Crystal  Space group  System  Method  Result  experiment
hexagonal La2O3  P-3m1  -  DFT-PBEsol  G_VRH 43.86 GPa; Young's modulus (Voigt–Reuss–Hill average) 117.7 GPa; second-order elastic constant C11 216.2 GPa; second-order elastic constant C12 130.9 GPa; second-order elastic constant C13 86.58 GPa  -
CdS  P63/mmc  -  DFT-PBEsol  G_VRH 15.97 GPa; Young's modulus (Voigt–Reuss–Hill average) 45.02 GPa; energy relative to zinc blende 128.1 meV per atom; polycrystalline Poisson's ratio ν (Hill average) 0.409; polycrystalline longitudinal sound velocity 4.174 km/s  CdS (P63mc): shear modulus 15 GPa, Young's modulus 45 GPa, longitudinal speed of sound 4.47 km/s; CdS (hexagonal, P63mc): Poisson's ratio 0.38 (polycrystal, 293 K)
orthorhombic Br₂Ca  -  -  PET-OMAD-S (machine-learned potential)  G_VRH 10.04 GPa; Young's modulus (Voigt–Reuss–Hill average) 25.87 GPa; polycrystalline Poisson's ratio ν (Hill average) 0.288; polycrystalline longitudinal sound velocity 3.120 km/s; S-wave velocity of the polycrystalline material 1.703 km/s; elastic Debye temperature θ_D 178.2 K  -
B1 CaS  -  -  DFT-PBEsol  G_VRH 41.92 GPa; Young's modulus (Voigt–Reuss–Hill average) 102.5 GPa; second-order elastic constant C11 139.0 GPa; second-order elastic constant C12 23.02 GPa; second-order elastic constant C44 33.67 GPa  -
VTaO4  I-4m2  -  MACE-MPA-0 (machine-learned potential)  G_VRH 47.28 GPa; Young's modulus (Voigt–Reuss–Hill average) 127.8 GPa; second-order elastic constant C11 317.5 GPa; second-order elastic constant C12 123.8 GPa; second-order elastic constant C13 105.2 GPa; second-order elastic constant C33 131.6 GPa  -
GeO₄Si  I-4, no. 82  -  PET-OMAD-S (machine-learned potential)  G_VRH 27.36 GPa; Young's modulus (Voigt–Reuss–Hill average) 60.93 GPa; second-order elastic constant C11 68.73 GPa; second-order elastic constant C12 -16.78 GPa; second-order elastic constant C13 19.70 GPa; second-order elastic constant C33 63.53 GPa  -
graphite (C)  P6₃/mmc, no. 194  under 2 GPa  rev-vdW-DF2  G_VRH 127.4 GPa; Young's modulus (Voigt–Reuss–Hill average) 308.9 GPa; second-order elastic constant C11 1121 GPa; second-order elastic constant C12 197.9 GPa; second-order elastic constant C13 -3.68 GPa; second-order elastic constant C33 65.12 GPa  C (graphite, P63/mmc) at ambient pressure: shear modulus 9.7 GPa (polycrystal, 298 K, isotropic graphite, extrapolated to zero porosity), Young's modulus 1000 GPa (single crystal, whisker, tensile modulus along whisker axis), C11 1060 GPa (velocity of sound), C12 180 GPa (300 K), C13 15 GPa (single crystal, 293 K), C33 36.5 GPa (single crystal, 293 K)
BInPSb  P3m1, no. 156  -  DFT-PBEsol  G_VRH 47.45 GPa; Young's modulus (Voigt–Reuss–Hill average) 118.2 GPa; second-order elastic constant C11 145.2 GPa; second-order elastic constant C12 42.82 GPa; second-order elastic constant C13 29.87 GPa  -
NaZnP  P4/nmm  -  DFT-PBEsol  G_VRH 28.97 GPa; Young's modulus (Voigt–Reuss–Hill average) 72.71 GPa; second-order elastic constant C11 116.2 GPa; second-order elastic constant C12 18.69 GPa; second-order elastic constant C13 24.81 GPa  -
Ge₃O₈Pb  Immm, no. 71  -  PET-OMAD-S (machine-learned potential)  G_VRH 76.88 GPa; Young's modulus (Voigt–Reuss–Hill average) 203.2 GPa; maximum zone-centre vibrational frequency of the computational cell 786.0 cm-1; formation energy referenced to the P42/mnm phases of PbO₂ and GeO₂ 86.23 meV per atom; polycrystalline Poisson's ratio ν (Hill average) 0.322; polycrystalline longitudinal sound velocity 6.357 km/s  -
galena (PbS)  Fm-3m  at 2 GPa  DFT (LDA)  G_VRH 36.56 GPa; Young's modulus (Voigt–Reuss–Hill average) 94.18 GPa; second-order elastic constant C11 187.0 GPa; second-order elastic constant C12 17.66 GPa; second-order elastic constant C44 19.16 GPa; polycrystalline Poisson's ratio ν (Hill average) 0.288  PbS (Fm-3m) at ambient pressure: C44 23 GPa (300 K), Poisson's ratio 0.28 (300 K, ultrasonic pulse-echo); PbS (cubic, Fm-3m) at ambient pressure: C12 29.8 GPa; PbS (galena, Fm-3m) at ambient pressure: shear modulus 31.9 GPa (298 K, isotropic average), Young's modulus 83.3 GPa (isotropic mean value for mineral), C11 127 GPa (single crystal, 298 K)
PdTe2  P-3m1  at 2 GPa  PET-OMAD-S (machine-learned potential)  G_VRH 33.30 GPa; Young's modulus (Voigt–Reuss–Hill average) 88.56 GPa; second-order elastic constant C11 145.3 GPa; second-order elastic constant C12 59.76 GPa; second-order elastic constant C13 68.84 GPa; second-order elastic constant C33 102.1 GPa  -
B2 CaCd  Pm-3m  -  PET-MAD-S 1.6 (machine-learned potential)  G_VRH 20.08 GPa; Young's modulus (Voigt–Reuss–Hill average) 50.53 GPa; second-order elastic constant C11 49.03 GPa; second-order elastic constant C12 27.79 GPa; second-order elastic constant C44 30.71 GPa; polycrystalline Poisson's ratio ν (Hill average) 0.259  -
AlGa₃P₄  P-4m2, no. 115  -  DFT-PBEsol  G_VRH 51.15 GPa; Young's modulus (Voigt–Reuss–Hill average) 127.9 GPa; second-order elastic constant C11 162.6 GPa; second-order elastic constant C12 31.67 GPa; second-order elastic constant C13 61.66 GPa  -
LiTe₂Y  R-3m, no. 166  -  PET-OMAD-S (machine-learned potential)  G_VRH 22.15 GPa; Young's modulus (Voigt–Reuss–Hill average) 53.25 GPa; second-order elastic constant C11 66.85 GPa; second-order elastic constant C12 12.27 GPa; second-order elastic constant C13 14.83 GPa; second-order elastic constant C33 51.69 GPa  -
calcite-type BGaO₃  -  -  DFT-PBEsol  G_VRH 107.2 GPa; Young's modulus (Voigt–Reuss–Hill average) 273.2 GPa; second-order elastic constant C11 427.4 GPa; second-order elastic constant C12 160.4 GPa; second-order elastic constant C13 108.7 GPa  -
body-centered cubic Na  -  under 8 GPa  PET-OMAD-S (machine-learned potential)  G_VRH 6.97 GPa; Young's modulus (Voigt–Reuss–Hill average) 19.45 GPa; second-order elastic constant C11 35.21 GPa; second-order elastic constant C12 29.02 GPa; second-order elastic constant C44 11.88 GPa; polycrystalline Poisson's ratio ν (Hill average) 0.396  Na (Im-3m) at ambient pressure: C11 7.3 GPa (300 K), C12 6.33 GPa (single crystal, 298 K), C44 4.3 GPa; Na (bcc, Im-3m) at ambient pressure: shear modulus 2.52 GPa, Young's modulus 6.79 GPa, Poisson's ratio 0.342
rocksalt ClLi  Fm-3m, no. 225  -  DFT-PBEsol  G_VRH 24.02 GPa; Young's modulus (Voigt–Reuss–Hill average) 58.77 GPa; second-order elastic constant C11 64.42 GPa; second-order elastic constant C12 20.91 GPa; second-order elastic constant C44 25.66 GPa  shear modulus 19.26 GPa (rock salt, 295 K, Hill average of measured single-crystal constants, ultrasonic pulse), Young's modulus 47.97 GPa (NaCl structure, polycrystal, 298 K, Voigt-Reuss-Hill average of single-crystal constants, from single-crystal elastic constants), C11 49.4 GPa (rock-salt, single crystal, 298 K), C12 23.8 GPa, C44 24.6 GPa (single crystal, 300 K)
zincblende AsGa  -  uniaxially strained by +2.4% along [110]  DFT-PBEsol  G_VRH 42.26 GPa; Young's modulus (Voigt–Reuss–Hill average) 104.4 GPa; elastic strain energy 4.160 meV per atom; polycrystalline Poisson's ratio ν (Hill average) 0.235; polycrystalline longitudinal sound velocity 4.833 km/s  unstrained AsGa (F-43m): shear modulus 46.6 GPa, Young's modulus 118 GPa, Poisson's ratio 0.24, longitudinal speed of sound 5.09 km/s (298 K)
SeTeZn₂  P-4m2, no. 115  -1.2% (001) biaxial strain  DFT-PBEsol  G_VRH 25.91 GPa; Young's modulus (Voigt–Reuss–Hill average) 67.99 GPa; second-order elastic constant C11 103.1 GPa; second-order elastic constant C12 29.28 GPa; second-order elastic constant C13 48.29 GPa  -
LuOF  R-3m  -  DFT-PBEsol  G_VRH 69.32 GPa; Young's modulus (Voigt–Reuss–Hill average) 181.1 GPa; second-order elastic constant C11 255.3 GPa; second-order elastic constant C12 115.4 GPa; second-order elastic constant C13 111.0 GPa  -
RuIrCuAg  P4mm  -  PET-OMat-S (machine-learned potential)  G_VRH 84.00 GPa; Young's modulus (Voigt–Reuss–Hill average) 216.8 GPa; second-order elastic constant C11 336.7 GPa; second-order elastic constant C12 82.82 GPa; second-order elastic constant C13 131.0 GPa; second-order elastic constant C33 208.9 GPa  -
As₃Ga₄P  P-43m, no. 215  -  PET-OMAD-S (machine-learned potential)  G_VRH 38.83 GPa; Young's modulus (Voigt–Reuss–Hill average) 97.63 GPa; second-order elastic constant C11 101.5 GPa; second-order elastic constant C12 49.73 GPa; second-order elastic constant C44 50.97 GPa; polycrystalline Poisson's ratio ν (Hill average) 0.257  -
Al₃NP₂  Imm2, no. 44  -  DFT-PBEsol  G_VRH 57.15 GPa; Young's modulus (Voigt–Reuss–Hill average) 146.1 GPa; polycrystalline Poisson's ratio ν (Hill average) 0.278; calculated Vickers hardness (empirical relation) 8.629 GPa; polycrystalline longitudinal sound velocity 8.390 km/s  -
CdSe₂Zn  R3m, no. 160  -  PET-OMAD-S (machine-learned potential)  G_VRH 20.81 GPa; Young's modulus (Voigt–Reuss–Hill average) 55.46 GPa; second-order elastic constant C11 85.42 GPa; second-order elastic constant C12 39.22 GPa; second-order elastic constant C13 36.80 GPa; second-order elastic constant C33 101.4 GPa  -
CHfSiV  P4/mmm, no. 123  -  PET-OMat-S (machine-learned potential)  G_VRH 69.81 GPa; Young's modulus (Voigt–Reuss–Hill average) 180.6 GPa; second-order elastic constant C11 203.1 GPa; second-order elastic constant C12 135.8 GPa; second-order elastic constant C13 51.53 GPa; second-order elastic constant C33 454.1 GPa  -
GaAl2N2As  I-4m2  -  PET-MAD-S 1.6 (machine-learned potential)  G_VRH 65.27 GPa; Young's modulus (Voigt–Reuss–Hill average) 169.3 GPa; second-order elastic constant C11 196.3 GPa; second-order elastic constant C12 105.8 GPa; second-order elastic constant C13 111.9 GPa; second-order elastic constant C33 200.0 GPa  -
Mo₂Ta  Fmmm, no. 69  -  PET-OMAD-S (machine-learned potential)  G_VRH 78.06 GPa; Young's modulus (Voigt–Reuss–Hill average) 210.7 GPa; polycrystalline Poisson's ratio ν (Hill average) 0.349; polycrystalline longitudinal sound velocity 5.115 km/s; S-wave velocity of the polycrystalline material 2.461 km/s; elastic Debye temperature θ_D 326.8 K  -
cassiterite (O₂Sn)  -  -1% (001) biaxial strain  DFT-PBEsol  G_VRH 88.75 GPa; Young's modulus (Voigt–Reuss–Hill average) 232.8 GPa; second-order elastic constant C11 244.1 GPa; second-order elastic constant C12 181.6 GPa; second-order elastic constant C13 155.6 GPa  unstrained O2Sn (P42/mnm): Young's modulus 263 GPa (298 K), C11 261.7 GPa (single crystal), C13 155.5 GPa (single crystal); unstrained O2Sn (cassiterite (rutile structure), P42/mnm): shear modulus 101.8 GPa (298 K, isotropic average), C12 177.2 GPa (298 K)
rock-salt AgBr  Fm-3m  at 2 GPa  PET-OMAD-S (machine-learned potential)  G_VRH 10.24 GPa; Young's modulus (Voigt–Reuss–Hill average) 29.07 GPa; second-order elastic constant C11 93.20 GPa; second-order elastic constant C12 43.91 GPa; second-order elastic constant C44 5.15 GPa; polycrystalline Poisson's ratio ν (Hill average) 0.420  AgBr (Fm-3m) at ambient pressure: shear modulus 8.8 GPa, Young's modulus 25.3 GPa, Poisson's ratio 0.401 (isotropic-solid value); AgBr (bromyrite, Fm-3m) at ambient pressure: C11 56.3 GPa (single crystal, 299 K); AgBr (rock salt, Fm-3m) at ambient pressure: C44 7.28 GPa (single crystal); AgBr (rock-salt, Fm-3m) at ambient pressure: C12 33 GPa (single crystal, 300 K)
Co₄ScSi₄Zr  Cmmm, no. 65  -  PET-OMAD-S (machine-learned potential)  G_VRH 100.3 GPa; Young's modulus (Voigt–Reuss–Hill average) 252.1 GPa; maximum zone-centre vibrational frequency of the computational cell 500.2 cm-1; formation energy referenced to the I4/mmm phases of ScCo₂Si₂ and ZrCo₂Si₂ -1.355 meV per atom; polycrystalline Poisson's ratio ν (Hill average) 0.257; polycrystalline longitudinal sound velocity 7.088 km/s  -
cristobalite-type BO₄P  I-4, no. 82  -  PET-OMAD-S (machine-learned potential)  G_VRH 59.75 GPa; Young's modulus (Voigt–Reuss–Hill average) 131.9 GPa; second-order elastic constant C11 143.8 GPa; second-order elastic constant C12 -38.52 GPa; second-order elastic constant C13 42.00 GPa; second-order elastic constant C33 153.8 GPa  -